{"compound": "Sc3YO6", "space_group": "P3m1", "method": "GGA-PBEsol", "mean atomic volume [Å3/atom]": 11.4}
{"compound": "InGaAl2N4", "space_group": "C2/m", "system": "at 7.5 GPa", "method": "AM05", "mean atomic volume [Å3/atom]": 9.4}
{"compound": "NbAu4", "space_group": "C2/m", "method": "HSE", "mean atomic volume [Å3/atom]": 17.3}
{"compound": "HfGeO4", "space_group": "I41/amd", "method": "r2SCAN+D3(BJ)-ATM", "mean atomic volume [Å3/atom]": 11.6, "measured": "HfGeO4 (I41/a): volume = 10.34 Å³/atom (diffraction)"}
{"compound": "BiGaO3", "space_group": "Pcca", "system": "+1.2% strain applied along the [001] axis", "method": "r²SCAN", "mean atomic volume [Å3/atom]": 14.0}
{"compound": "Ag2HfP2", "space_group": "P-3m1", "method": "HSE03", "mean atomic volume [Å3/atom]": 18.4}
{"compound": "CaCu2SiO4", "space_group": "I-42m", "method": "r²SCAN", "mean atomic volume [Å3/atom]": 11.6}
{"compound": "Ag6InSb", "space_group": "P-6m2", "method": "GGA-PBEsol", "mean atomic volume [Å3/atom]": 18.2}
{"compound": "Pt3Cd2Cu", "space_group": "P-3m1", "method": "HSE", "mean atomic volume [Å3/atom]": 16.0}
{"compound": "zincblende aluminum nitride", "system": "P = 1.5 GPa", "method": "MEAM (force field)", "mean atomic volume [Å3/atom]": 10.3, "measured": "AlN (P63mc) at ambient pressure: volume = 10.43 Å³/atom (diffraction)"}
{"compound": "RuNi2Cu", "space_group": "P-6m2", "system": "biaxially strained by +1% in the (11-20) plane", "method": "PET-OMat-S (machine-learned potential)", "mean atomic volume [Å3/atom]": 12.1}
{"compound": "Ba4CoCuO6", "space_group": "C2/m", "method": "r2SCAN+rVV10", "mean atomic volume [Å3/atom]": 17.2}
{"compound": "ZrCuAl2", "space_group": "Cmcm", "method": "r²SCAN", "mean atomic volume [Å3/atom]": 16.2}
{"compound": "TaPt2", "space_group": "Cmcm", "method": "r²SCAN", "mean atomic volume [Å3/atom]": 16.1, "measured": "volume = 15.90 Å³/atom (diffraction)"}
{"compound": "Y2InSbO7", "space_group": "Ama2", "method": "r²SCAN", "mean atomic volume [Å3/atom]": 12.9}
{"compound": "tau-MnAl", "space_group": "P4/mmm", "system": "-0.5% uniaxial strain along [100]", "method": "r2SCAN+rVV10", "mean atomic volume [Å3/atom]": 13.3}
{"compound": "ZrRu2TaN4", "space_group": "P2/m", "method": "GGA-PBEsol", "mean atomic volume [Å3/atom]": 10.1}
{"compound": "AgSbS", "space_group": "C2/m", "system": "at 3 GPa", "method": "PET-OMAD-S (machine-learned potential)", "remark": "doubtful: it relaxed to a cell whose proportions differ from the given one's by over 8%", "mean atomic volume [Å3/atom]": 21.2}
{"compound": "BaSiN2", "space_group": "I-42d", "system": "biaxially strained by +0.8% in the (110) plane", "method": "r²SCAN", "mean atomic volume [Å3/atom]": 14.5, "measured": "unstrained BaSiN2 (Cmce): volume = 15.09 Å³/atom (150 K, diffraction)"}
{"compound": "In4Sb3As", "space_group": "Pm-3m", "method": "PET-OMAD-S (machine-learned potential)", "mean atomic volume [Å3/atom]": 26.3}
{"compound": "MgPb2SnSe4", "space_group": "P2/m", "method": "HSE", "mean atomic volume [Å3/atom]": 26.7}
{"compound": "Ag2HgGeSe3Te", "space_group": "Cm", "method": "optPBE-vdW", "mean atomic volume [Å3/atom]": 29.2}
{"compound": "Lu3YO", "space_group": "Pm-3m", "system": "P = 0.5 GPa", "method": "HSE12s", "mean atomic volume [Å3/atom]": 23.3}
{"compound": "ordered In0.6Ga0.4As0.8Sb0.2", "space_group": "R3m", "system": "biaxially strained by +1% in the (0001) plane", "method": "HSE", "mean atomic volume [Å3/atom]": 27.9}
{"compound": "AgPdCuSn", "space_group": "I-4m2", "method": "MACE-MPA-0 (machine-learned potential)", "mean atomic volume [Å3/atom]": 16.6}
{"compound": "Ta2PtAl3", "space_group": "P3m1", "method": "r2SCAN-L", "mean atomic volume [Å3/atom]": 16.5}
{"compound": "Ga3N2As", "space_group": "P3m1", "system": "+2% biaxial strain in the (10-10) plane", "method": "r²SCAN", "mean atomic volume [Å3/atom]": 15.0}
{"compound": "Hf3Mn2Pd", "space_group": "P4/mmm", "method": "GGA-PBEsol", "mean atomic volume [Å3/atom]": 16.0}
{"compound": "In2Ge", "space_group": "C2/m", "method": "HSEsol", "mean atomic volume [Å3/atom]": 23.5}
{"compound": "ordered HfPtSe3.5Te0.5", "space_group": "P3m1", "method": "rVV10", "mean atomic volume [Å3/atom]": 24.7}
{"compound": "AgRu7", "space_group": "P4/mmm", "method": "GGA-PBEsol", "mean atomic volume [Å3/atom]": 13.8}
{"compound": "YNiCuSi2", "space_group": "I-4m2", "method": "r2SCAN+rVV10", "mean atomic volume [Å3/atom]": 15.0}